{"formula": "Fr3LuF6", "sg": "I4/m", "xc": "DFT (r2SCAN)", "calculated band gap [eV]": 5.30}
{"formula": "CuLa2S5Sb", "sg": "No. 36", "xc": "hybrid DFT (HSE06)", "calculated band gap [eV]": 1.10, "measured": "CuLa2S5Sb (Ima2): band gap = 2.06 eV"}
{"formula": "AlGaLi2Te4", "sg": "No. 82", "xc": "hybrid DFT (HSE06)", "calculated band gap [eV]": 2.49}
{"formula": "Ag2TcI6", "sg": "R-3", "xc": "hybrid DFT (HSE06)", "calculated band gap [eV]": 1.31}
{"formula": "Au5GaIn2", "sg": "No. 1", "xc": "hybrid DFT (HSE06)", "calculated band gap [eV]": 0.00}
{"formula": "Sc2Se4Zr", "sg": "No. 12", "xc": "hybrid DFT (HSE06)", "calculated band gap [eV]": 0.00}
{"formula": "AgBaLiS2", "sg": "No. 67", "xc": "hybrid DFT (HSE06)", "calculated band gap [eV]": 2.22}
{"formula": "RbSe3Tl", "sg": "No. 36", "xc": "hybrid DFT (HSE06)", "calculated band gap [eV]": 1.23}
{"formula": "SrBi2Ta2O9", "sg": "Cmc21", "xc": "hybrid DFT (HSE06)", "calculated band gap [eV]": 3.58, "measured": "band gap = 3.94 eV (photoconductivity)"}
{"formula": "SnTaY", "sg": "No. 129", "xc": "DFT (r2SCAN)", "calculated band gap [eV]": 0.00}
{"formula": "KH2At", "sg": "P21/m", "xc": "hybrid DFT (HSE06)", "calculated band gap [eV]": 4.53}
{"formula": "inverse spinel magnesium indium oxide", "sg": "No. 91", "xc": "GW (G0W0@r2SCAN)", "calculated band gap [eV]": 3.60}
{"formula": "C6H4Cl2CuN2", "sg": "P21/c", "xc": "hybrid DFT (HSE06)", "calculated band gap [eV]": 3.00}
{"formula": "Mn2O20Ta6Zn3", "sg": "No. 1", "xc": "r2SCAN+U", "calculated band gap [eV]": 2.10}
{"formula": "Pd6AlSb", "sg": "P4/mmm", "xc": "DFT (r2SCAN)", "calculated band gap [eV]": 0.00}
{"formula": "IrO12Rb2Te3", "sg": "No. 12", "xc": "hybrid DFT (HSE06)", "calculated band gap [eV]": 1.36}
{"formula": "As2Ca2Mn", "sg": "No. 36", "xc": "hybrid DFT (HSE06)", "calculated band gap [eV]": 1.76}
{"formula": "CsGeTe5Tl", "sg": "No. 140", "xc": "r2SCAN+rVV10", "calculated band gap [eV]": 0.20}
{"formula": "In2CrZr2Se6", "sg": "C2/m", "xc": "hybrid DFT (HSE06)", "calculated band gap [eV]": 0.41}
{"formula": "C15H10Cl2O2", "sg": "No. 2", "xc": "hybrid DFT (HSE06)", "calculated band gap [eV]": 2.48}
{"formula": "O9ScSr3Ti2", "sg": "No. 164", "xc": "hybrid DFT (HSE06)", "calculated band gap [eV]": 0.00}
{"formula": "Ag2BiTeO6", "sg": "R-3", "xc": "hybrid DFT (HSE06)", "calculated band gap [eV]": 0.00}
{"formula": "chinleite-(Nd) (NaNd(SO4)2·H2O)", "xc": "DFT (r2SCAN)", "remark": "4f levels left out", "calculated band gap [eV]": 6.62}
{"formula": "Ba2P3Pt", "sg": "No. 14", "xc": "hybrid DFT (HSE06)", "calculated band gap [eV]": 0.00}
{"formula": "AlBa2InTe5", "sg": "No. 36", "xc": "hybrid DFT (HSE06)", "calculated band gap [eV]": 1.36}
{"formula": "In2Sr3Zn3", "sg": "No. 63", "xc": "DFT (r2SCAN)", "calculated band gap [eV]": 0.00}
{"formula": "C10H10Br2CdN2S2", "sg": "Fdd2", "xc": "hybrid DFT (HSE06)", "calculated band gap [eV]": 3.56}
{"formula": "SrIBr", "sg": "C2/m", "xc": "hybrid DFT (HSE06)", "calculated band gap [eV]": 5.08, "measured": "SrIBr (Pnma): optical gap = 5.7 eV (78 K)"}
{"formula": "Rb3S8Tb3Te", "sg": "No. 166", "xc": "hybrid DFT (HSE06)", "remark": "4f levels left out", "calculated band gap [eV]": 2.50}
{"formula": "C8H17N3O4S2", "sg": "No. 4", "xc": "hybrid DFT (HSE06)", "calculated band gap [eV]": 6.26}
{"formula": "AuNaNpTe3", "sg": "No. 63", "xc": "r2SCAN+rVV10", "calculated band gap [eV]": 0.46}
{"formula": "Cl6CsK2Rh", "sg": "No. 59", "xc": "r2SCAN+rVV10", "calculated band gap [eV]": 2.05}